Within r²SCAN, orthorhombic Ca3CdO4 (Cmmm, orthorhombic) is found to have a cell volume per atom of 13.7 Å³ per atom. orthorhombic ordered Hf0.75Zr0.25O2 (Amm2, orthorhombic) (-1.6% [100] uniaxial strain) was studied in GGA-PBEsol (remark: doubtful), where its conduction-band effective mass equals 0.83 mₑ. tetragonal Zn4ZrSb2As2 (P4/mmm, tetragonal) ((001) in-plane biaxial strain of +3%) was studied in r²SCAN (remark: doubtful), where its strain energy Es equals 12.39 meV/atom. Within AM05, trigonal HfTiNb2C2N2 (P3m1, trigonal) (+2% axial strain along [11-20] at fixed cross-section) is found to have a density of states within about 0.2 eV of the Fermi energy of 0.221 states/eV per atom, a strain energy Es of 7.089 meV/atom and a tension-positive uniaxial stress of 10.42 GPa. Within GGA-PBEsol, Ta3SiC4 (P-43m) is found to have a cell volume per atom of 13.0 Å³ per atom. Within SevenNet-0 (machine-learned potential), indium(II) telluride-I is found to have a cell volume per atom of 34.0 Å³ per atom. When InTe (Fm-3m) is measured, the volume is 29.22 Å³/atom (diffraction). berndtite (stannic sulfide) (P-3m1, trigonal) ((0001) in-plane biaxial strain of +1.6%) was studied in PBE+D3(BJ), where its total (electronic + ionic) dielectric constant equals 16.3. When unstrained SnS2 (P-3m1) is measured, the static permittivity is 17.8 (in the basal plane). tetragonal ordered Hf0.5Zr0.5N (P4/nmm, tetragonal) ((110) in-plane biaxial strain of -3.6%) was studied in GGA-PBE, where its density of states within about 0.4 eV of the Fermi energy equals 0.281 states/eV per atom.